Computed values

Task: estimate the DFT (r2SCAN) result for Au incorporated on the Pt sublattice (Au(Pt)) (site 2 of 5) in Pt₅Ti₅Ge₃Si₂ (R3m) (6.67% Au-doped).
Answer: unit-cell parameter a 4.187 Å, c 51.35 Å, average distance from the impurity site to the 8 nearest atoms 2.602 Å and per-atom volume change ΔV/V_0 0.446 %

Q: What does hybrid DFT (HSE06) give for a (110) slab of ZnCaSrAs₂ (Cmc2₁) (d_slab = 8.2 Å)?
A: The ⟨d_NN⟩ is 2.637 Å, the film thickness measured between the outermost atomic centers is 7.846 Å and the shortest interatomic distance is 2.387 Å.

Q: What does DFT (r2SCAN) give for a neutral vacant Al site (Va(Al)) in AlCoTi (I4mm) (27-atom supercell)?
A: The average outward breathing displacement of the defect's nearest neighbours is 0.007 Å and the maximum host-atom displacement is 0.109 Å.

Q: What does AK13 give for a neutral vacant In site (Va(In)) (site 2 of 3) in AlIn₆ScN₈ (C2/m) (32-atom supercell)?
A: The total spin moment m_s of the cell is 3.001 μB and the maximum spin magnetic moment on a single atom is 0.373 μB.

Q: What does DFT (r2SCAN) give for Si incorporated on the In sublattice (Si(In)) in InSr₃O (Pm3̄m) (site fraction 1/7)?
A: The unit-cell parameter a is 5.175 Å, the average distance from the impurity site to the 12 nearest atoms is 3.603 Å and the per-atom volume change ΔV/V_0 is -1.439 %.

In experiments on undoped ZnSnO3 (R-3), the band gap is 3.7 eV (powder, optical absorption).
Task: estimate the HISS result for P incorporated on the Zn sublattice (P(Zn)) in ilmenite-type zinc tin trioxide (25% P-doped) (remark: doubtful: it relaxed to a cell whose proportions differ from the given one's by over 8%).
Answer: calculated largest spacing between adjacent energy levels near the Fermi level 1.375 eV, calculated electronic gap between occupied and empty levels 1.375 eV, total spin moment m_s of the cell 1 μB and maximum spin magnetic moment on a single atom 0.189 μB

Q: What does r2SCAN+D3(BJ) give for PtSn₂Se₂S₄ (Cm)?
A: The m_e* is 0.41 m₀.

Q: What does DFT (r2SCAN) give for Bi incorporated on the Te sublattice (Bi(Te)) (next to 2 Na and 3 Zr) in ZrCuNaTe₃ (Pnma) (site fraction 1/24)?
A: The unit-cell parameter a is 14.79 Å, the b lattice parameter is 4.084 Å, the c is 11.05 Å, the average distance from the impurity site to the 5 nearest atoms is 3.084 Å and the per-atom volume change ΔV/V_0 is 0.094 %.